Calculated properties

Q: What does AM05 give for orthorhombic cobalt monophosphide?
A: The average volume per atom is 11.0 A^3/atom.
Experiment gives it a volume of 11.66 Å³/atom (diffraction).

Task: estimate the DFT (r2SCAN) result for tetragonal spinel lithium zinc niobate.
Answer: ε∞ 4.19

Task: estimate the revPBE result for MAX-phase Ti₂GeC.
Answer: length of lattice vector a 3.103 Å and lattice parameter c 13.093 Å
When it is measured, a = 3.078 Å (powder).

Task: estimate the DFT-PBEsol result for Si2ON2 (Cmc21).
Answer: G_iso 92.6 GPa, E_iso 223 GPa, orientation-averaged Poisson's ratio 0.203, C11 296 GPa, C12 72.6 GPa and C13 46.9 GPa
In the lab, it shows a shear modulus of 100 GPa (ceramic, extrapolated to zero porosity, MgO additive, ultrasonic phase comparison), a Young's modulus of 220 GPa (ceramic, hot-pressed) and a Poisson's ratio of 0.2 (ceramic, hot pressed with 5 wt% MgO, 99% dense).

Q: What does PBE0 give for YCu2 (Imma)?
A: The average volume per atom is 18.2 A^3/atom.
Measurements on it find a volume of 18.07 Å³/atom (diffraction).

Task: estimate the DFT-PBE result for scheelite-type NaIO4 (I41/a).
Answer: length of lattice vector a 5.441 Å and lattice parameter c 12.265 Å
Experimentally, it has a = 5.32, c = 11.93 Å (scheelite type).

Task: estimate the vdW-DF3-opt2 result for Fe₄Bi₂O₉ (Pbam, no. 55).
Answer: length of lattice vector a 7.903 Å, b lattice parameter 8.478 Å and lattice parameter c 6.033 Å
In the lab, Fe4Bi2O9 (Pbam) shows a = 7.905, b = 8.428, c = 6.005 Å (diffraction, on the paper's own axes).

Q: What does optB88-vdW give for olivine cobalt orthosilicate (remark: in its own antiferromagnetic order)?
A: The net magnetization is 0.00 Bohr magnetons per atom.

Task: estimate the r2SCAN0 result for EuIn2As2 (P63/mmc).
Answer: T_Debye 260 K

Q: What does PET-OMATPES (a learned potential that was trained on r2SCAN), at its own relaxed structure and not DFT's give for α-cadmium sulfate?
A: The average volume per atom is 12.2 A^3/atom.
As measured, it has a volume of 12.12 Å³/atom (diffraction).

Q: What does vdW-DF3-opt2 give for 1T-vanadium diselenide (P-3m1, no. 164)?
A: The net magnetization is 0.19 Bohr magnetons per atom.

Task: estimate the DFT (r2SCAN) result for SnGa₄Se₇ (Pc, no. 7).
Answer: cohesive energy 3.36 eV atom⁻¹

Task: estimate the DFT (LDA) result for galena (lead sulfide) (Fm-3m, no. 225).
Answer: C33 162 GPa, C44 18.3 GPa and C66 18.3 GPa
Measurements on it find a C44 of 24.8 GPa (cubic).

Task: estimate the PET-OMat (a learned potential that was trained on PBE), at its own relaxed structure and not DFT's result for bixbyite indium oxide (Ia-3, no. 206).
Answer: enthalpy of formation -1.58 eV atom⁻¹
Experimentally, In2O3 (Ia-3) has a formation enthalpy of -925.79 kJ/mol (cubic, 298.15 K).

Q: What does DFT (r2SCAN) give for empressite (AgTe)?
A: The cohesive energy is 2.64 eV atom⁻¹.

Q: What does BLYP give for GaZrPd₂ (Fm-3m, no. 225)?
A: The average volume per atom is 17.7 A^3/atom.

Q: What does DFT-PBEsol give for Mn3O4 (I41/amd) (remark: in its own antiferromagnetic order)?
A: The net magnetization is 0.00 Bohr magnetons per atom.
Experimentally, Mn3O4 (I41/amd) has a saturation moment per atom of 0.264 μB (body-centred tetragonal, 0 K).

Q: What does r2SCAN0 give for CsCl-type GaNi?
A: The average volume per atom is 11.7 A^3/atom.
When GaNi (Pm-3m) is measured, the volume is 12.02 Å³/atom (diffraction).

Task: estimate the PET-OMAD, Reuss's bound at 300 K, on a structure that the potential relaxed and DFT didn't result for antifluorite magnesium plumbide.
Answer: compression modulus 32 GPa
As measured, Mg2Pb (Fm-3m) has a bulk modulus of 38.6 GPa.

Q: What does r2SCAN+rVV10, corrected for spin-orbit coupling give for sphalerite-type cadmium telluride?
A: The calculated bandgap is 0.91 eV.
In experiments on it, the band gap is 1.43 eV (zincblende, 298 K).

Q: What does r2SCAN0 give for Rb2Zn3(SeO3)4 (P21/c) (on the r2SCAN structure)?
A: The calculated smallest valence-to-conduction band separation at the same k-point is 6.68 eV.

Q: What does r2SCAN+D3 give for Cs2AgBiCl6 double perovskite (Fm-3m)?
A: The enthalpy of formation is -1.64 eV atom⁻¹.

Q: What does vdW-DF-cx give for skutterudite Os₄CeP₁₂?
A: The net magnetization is 0.00 Bohr magnetons per atom.

Q: What does HSE06, corrected for spin-orbit coupling give for B2 IrAl (Pm-3m)?
A: The enthalpy of formation is -1.14 eV atom⁻¹.
When it is measured, the formation enthalpy is -185.5 kJ/mol (powder, direct synthesis calorimetry).

Task: estimate the PBE0 result for KAsSe₂ (Cc, no. 9) (at the r2SCAN+rVV10 geometry).
Answer: calculated bandgap 2.97 eV

Task: estimate the revTPSS result for D022 Ni₃V (I4/mmm, no. 139).
Answer: length of lattice vector a 3.478 Å and lattice parameter c 7.102 Å
Experimentally, Ni3V (I4/mmm) has a = 3.543, c = 7.221 Å.

Q: What does BLYP give for orthorhombic neodymium gallate?
A: The enthalpy of formation is -2.64 eV atom⁻¹.

Task: estimate the LAK result for orthorhombic germanium monosulfide (Pnma, no. 62).
Answer: enthalpy of formation -0.25 eV atom⁻¹
In the lab, GeS (Pnma) shows a formation enthalpy of -69 kJ/mol (orthorhombic).

Q: What does DFT-PBE give for Al₄W (Cm, no. 8)?
A: The net magnetization is 0.00 Bohr magnetons per atom.

Q: What does r2SCANh give for fluorite-type praseodymium dihydride?
A: The enthalpy of formation is -0.75 eV atom⁻¹.
As measured, it has a formation enthalpy of -47.4 kcal/mol (298 K).

Task: estimate the DFT-PBEsol result for Sr(NO₃)₂ (strontium nitrate) (Pa-3, no. 205) (remark: of the electrons alone, at long wavelengths).
Answer: refractive index n 1.62 and n_max − n_min 0.000
Experiment gives it a refractive index of 1.5878 (cubic, at 589 nm).

Task: estimate the DD-RSH-CAM with spin-orbit coupling result for 2H-MoSe2 (P63/mmc) (on the r2SCAN+rVV10 structure).
Answer: calculated smallest valence-to-conduction band separation at the same k-point 1.72 eV
Experimentally, MoSe2 (P63/mmc) has a smallest direct gap of 1.69 eV (2H, single crystal, 77 K, A exciton series limit, E perpendicular to c, exciton absorption series).